TaScC₂ (#166), +1.6% biaxial strain parallel to (0001); PBE; V/N: 12.0 Å³/atom
RuV₂TiO₆ (#146); HSE06; net magnetization: 0.40 μB/atom
Sc₃GaCdZnO₈ (#160), in the unit cell of ZnCdGaAl₃O₈; r²SCAN; avg. NN distance r_NN: 1.926 Å; mean distance d_avg of the 6 nearest atoms from the Sc site: 2.010 Å
Ni₃PtSiGe₃ (#6), +1.6% biaxial strain in (001), no Poisson relaxation; PBE; near-Fermi-level density of states (DOS, window half-width ≈ 0.2 eV): 0.314 states/eV per atom; E_strained − E_unstrained: 7.455 meV atom⁻¹; average in-plane stress (σ_xx + σ_yy)/2 (tensile > 0): 4.978 GPa
cubic SrTiO3 (Pm-3m); LDA; V/N: 11.5 Å³/atom; vs measured: volume 11.85 Å³/atom (diffraction)
ordered Rb₀.₅Na₀.₅O₄Cl (#160); PBE+D3(BJ); calculated min. direct gap: 4.532 eV
B₂NP (#38), pressurized to 2 GPa; optB88-vdW; conduction-band effective mass: 0.43 m_0
Cu₃Ru (#65); PBEsol (remark: doubtful); near-Fermi-level density of states (DOS, window half-width ≈ 0.2 eV): 0.406 states/eV per atom
Sc5Al3N8 (C2/m); PET-OMat-S (machine-learned potential); ΔH_f: -1.62 eV per atom
H₂HfWO₆ (#148); PBE; conduction-band effective mass: 0.65 m_0
AlB₃N₄ (#6), shear strain of +5.4% between the [100] and [010] directions; PBEsol; conduction-band effective mass: 0.62 m_0
ZnSiN2 (R3m), +2.4% biaxial strain in the (0001) plane; PET-OMat-S+D3(BJ) (machine-learned potential); lowest zone-center optical phonon frequency (negative if imaginary): 156.9 cm⁻¹
FePSe₃ (#12), in the unit cell of FePS₃; rev-vdW-DF2 (remark: doubtful); avg. NN distance r_NN: 2.270 Å; average Se-site bond length (first coordination sphere): 2.265 Å
SnLiO₃ (#99); PBEsol; calculated band gap E_g: 0.00 eV
In₂TeP (#74), pressurized to 6 GPa; r²SCAN+D3(BJ); V/N: 23.4 Å³/atom
SnPbSeTe (#123); PBE; a-axis lattice constant: 4.482 Å; length of lattice vector c: 6.303 Å; mass per unit volume: 6.984 g/cc; avg. NN distance r_NN: 3.151 Å; shortest center-to-vertex distance in the Te coordination polyhedron: 3.151 Å; longest Te bond length in the first coordination shell: 3.169 Å